CaZn₃SeTe₃ [R3m], under 6 GPa by DFT-LDA => mean atomic volume 26 Å^3/atom
BaLaSc₂O₆ [Fm3̄m] by OFR2 => mean atomic volume 14 Å^3/atom
Al5As3Bi2 [R3m] by HSE06 hybrid DFT => mean atomic volume 26 Å^3/atom
TiP-type HfP [P6₃/mmc] by PET-MAD-S 1.6 (machine-learned potential) => mean atomic volume 18 Å^3/atom
MoPd₅ [Cmmm] by GGA-PBEsol => mean atomic volume 15 Å^3/atom
CoMn₂Ni [P4/mmm] by GGA-PBEsol (remark: not the ground state) => mean atomic volume 10 Å^3/atom
Ni₃In [Pm3̄m] by r2SCAN+rVV10 => mean atomic volume 13 Å^3/atom
CoPt₈ [I4/mmm], biaxially strained by -0.75% in the (001) plane by MEAM (force field) => mean atomic volume 15 Å^3/atom
Li4AgBr5 [R3m] by DFT-LDA => mean atomic volume 24 Å^3/atom
SrO4 [P2/m] by DFT-LDA => mean atomic volume 14 Å^3/atom
tungstenite (WS₂) [P6₃/mmc], -3% [11̄00] uniaxial strain by DFT-LDA => mean atomic volume 17 Å^3/atom [expt.: unstrained WS2 (P63/mmc): volume = 17.68 Å³/atom (diffraction)]
cubic Hf3N4 [I-43d] by GGA-PBEsol => mean atomic volume 11 Å^3/atom [expt.: volume = 10.75 Å³/atom (diffraction)]
CaLa₂Pt₃ [P4/mmm] by GGA-PBEsol => mean atomic volume 23 Å^3/atom
Ti₄W [I4/m] by SevenNet-l3i5 (machine-learned potential) => mean atomic volume 17 Å^3/atom
Pb4GeSe2Te3 [R3m] by DFT-LDA => mean atomic volume 29 Å^3/atom
Ti₂NbSi₂ [P4/mbm], +3% [110] uniaxial strain by HSE06 hybrid DFT => mean atomic volume 15 Å^3/atom
MoPtO4 [I41md] by r2SCAN meta-GGA => mean atomic volume 11 Å^3/atom
GeH₃Cl [Cmc2₁], under 6 GPa by DFT-LDA => mean atomic volume 11 Å^3/atom
TiS₃ [Cmcm], biaxially strained by +0.75% in the (010) plane by r2SCAN+rVV10 => mean atomic volume 19 Å^3/atom [expt.: unstrained TiS3 (P21/m): volume = 18.12 Å³/atom (293 K, diffraction)]
SrPbWO₆ [P312] by PET-MAD-S 1.6 (machine-learned potential) => mean atomic volume 15 Å^3/atom
CuPt-ordered GaAlAs2 [R3m] by MS2 => mean atomic volume 23 Å^3/atom
CaMgPd₂Ge₂ [P3̄m1] by GAM => mean atomic volume 20 Å^3/atom
Sr3CaMg6Ga2 [R3m] by GGA-PBEsol => mean atomic volume 27 Å^3/atom
Ba₂LuTaO₆ [Fm3̄m] by MACE-MPA-0+D3(BJ) (machine-learned potential) => mean atomic volume 15 Å^3/atom